## ordered Mg₀.₃₇₅Zn₀.₆₂₅O (P3m1), uniaxial strain ε = +3% along [1-100]
HSE06@PBE results
calculated electronic band gap: 2.85 eV

## W (Im-3m)
DFT-PBEsol results
average volume per atom: 15.7 A^3/atom
experimental value: volume 15.85 Å³/atom (diffraction)

## InGaAl2Se6 (Cm), +2.4% biaxial strain in the (001) plane, other dimensions held
HSE06@PBE results
calculated lowest direct bandgap: 1.977 eV

## TiMoS₄ (Pm), with the lattice vectors of WMoS₄
optB88-vdW results
N(E) within ~0.2 eV of E_F: 0.569 states/eV per atom

## NdOBr (neodymium oxybromide) (Cmme), uniaxial strain ε = +1.5% along [100]
PBE0 results
max. atomic spin moment m_s: 2.837 μB

## Ga4As3N (P-43m)
DFT-PBEsol results
remark: doubtful
N(E) within ~0.2 eV of E_F: 0.087 states/eV per atom

## CoNi₃Si₄ (Pm)
DFT-PBEsol results
E_form: -0.61 eV per atom

## vacancy-ordered double perovskite cesium hafnium chloride, (110) plane strained biaxially by -1.5%
DFT-PBEsol results
average volume per atom: 30.1 A^3/atom

## HgV₂P₄O₁₄ (P-1), ε_biax = -3% in the (010) plane, all other strains zero
AM05 results
magnetic moment: 0.14 μB/atom

## ordered Sr₀.₅Ca₀.₅O (P-6m2)
DFT-PBE results
K_0: 87 GPa

## SnPb₇ (Pmm2)
DFT (LDA) results
E_form: 0.19 eV per atom

## TiSi₂C₃ (P3m1), (0001) plane strained biaxially by -3%
GLLB-SC results
effective mass of electrons: 0.67 m_0

## alpha-Sn (Fd-3m), +1% biaxial strain in the (001) plane
PBE+D3(BJ) results
N(E) within ~0.2 eV of E_F: 0.070 states/eV per atom
elastic strain energy: 1.235 meV atom⁻¹
half-trace of the in-plane stress tensor (compression negative): 0.534 GPa

## SnPtS2Se2, sheet, +2.4% biaxial strain in its plane
DFT-HSE06 results
remark: doubtful: the k-points may have missed a band edge, or a crossing of bands
electron affinity: 4.63 eV

## Fe₄Co₃Pd (Im-3m)
DFT-PBE results
N(E) within ~0.2 eV of E_F: 1.011 states/eV per atom
electron spin polarization in an energy window around E_F: -70.70 %
max. atomic spin moment m_s: 2.757 μB

## Bi₄PO₄I (C2/m), (010) plane strained biaxially by +2%
DFT-PBEsol results
effective mass of electrons: 0.15 m_0

## RhPtCuAl (F-43m), under 6 GPa pressure
DFT-PBEsol results
a-axis lattice constant: 5.986 Å
D_calc: 12.03 g/cm^3
average nearest-neighbour interatomic distance: 2.592 Å
d_min(Pt–first shell): 2.592 Å
longest Pt–neighbour distance in the first coordination sphere: 2.592 Å
ΔV/V: -2.712 %

## anatase-type tin dioxide
DFT-PBE results
static dielectric constant ε_0: 10.0
experimental value: SnO2 (cassiterite, P42/mnm): static permittivity 14 (natural mineral grains)

## YF3 (Fm-3m), on the lattice of BiF3
DFT-PBE results
calculated lowest direct bandgap: 5.589 eV

## RuCo₂NiSi₈ (C2/m), (010) plane strained biaxially by +1%
DFT-PBEsol results
remark: doubtful: the average over energy may be far from the value at the Fermi level itself, and can even change the other way
N(E) within ~0.4 eV of E_F: 0.374 states/eV per atom

## Cd₃S₂Se (P3m1), (0001) plane strained biaxially by -1%
Stillinger-Weber (force field) results
remark: without LO-TO splitting
ω_max(Γ): 376 1/cm

## Lu₃LaB (Pm-3m)
MACE-MPA-0 (machine-learned potential) results
average volume per atom: 26.7 A^3/atom

## KCuH₃ (I4/mcm), uniaxial strain ε = -2.4% along [110]
DFT-PBEsol results
remark: doubtful: the cells may differ in a second way, such as a distortion that only some of them made, so their differences needn't come from the stated change; without LO-TO splitting
ω_max(Γ): 1510 1/cm

## MgHgSeTe (R3m)
MACE-MPA-0 (machine-learned potential) results
arithmetic mean of the Voigt and Reuss shear moduli: 13.74 GPa
Hill-averaged Young's modulus: 36.71 GPa
stiffness matrix element C11: 61.63 GPa
stiffness matrix element C12: 28.23 GPa
stiffness matrix element C13: 23.06 GPa
stiffness matrix element C33: 62.97 GPa

## AuBi₃ (P4/mmm)
DFT-PBE results
average volume per atom: 31.7 A^3/atom

## Pd (Fm-3m)
RPBE results
N(E) within ~0.2 eV of E_F: 2.311 states/eV per atom
mean Fermi speed: 2.643 10⁵ m/s
arithmetic mean of the Voigt and Reuss shear moduli: 38.69 GPa
Hill-averaged Young's modulus: 106.8 GPa
stiffness matrix element C11: 176.8 GPa
stiffness matrix element C12: 133.4 GPa
experimental value: shear modulus 44.1 GPa (polycrystal, 293 K), Young's modulus 121 GPa (isotropic mean value), C11 227.1 GPa (cubic, single crystal), C12 176 GPa (fcc, 298 K)

## TiVO₄ (Cmmm), with the lattice vectors of TiNbO₄
MS2 results
N(E) within ~0.2 eV of E_F: 0.229 states/eV per atom
electron spin polarization in an energy window around E_F: 100 %
max. atomic spin moment m_s: 1.100 μB

## D022 niobium trialuminide (I4/mmm)
PET-OMat-S (machine-learned potential) results
average volume per atom: 16.0 A^3/atom

## Ge3C (P3m1), +1.12% shear strain between [11-20] and [1-100]
rev-vdW-DF2 results
N(E) within ~0.2 eV of E_F: 0.113 states/eV per atom
elastic strain energy: 0.347 meV atom⁻¹
σ_shear: 0.558 GPa

## ordered InSe₀.₅S₀.₅, two-dimensional (2D) nanosheet
DFT-r2SCAN results
E_form: -0.67 eV per atom

## cubic BaZrO3 (Pm-3m)
DFT (LDA) results
remark: without LO-TO splitting
ω_max(Γ): 524 1/cm
experimental value: highest zone-centre phonon 516 cm⁻¹ (cubic perovskite, single crystal, infrared reflectivity with Kramers-Kronig analysis)

## Cs2O (R-3m)
PBE+D3 results
remark: doubtful: it relaxed to a cell whose proportions differ from the given one's by over 8%
effective mass of electrons: 0.34 m_0